{"formula": "BiSbTe3", "sg": "P2/m", "xc": "rVV10", "bulk modulus [GPa]": 34}
{"formula": "PtSi", "sg": "C2/m", "xc": "HSE12s", "volume [Å³/atom]": 15.9, "observed": "PtSi (Pnma): volume 14.95 Å³/atom (diffraction)"}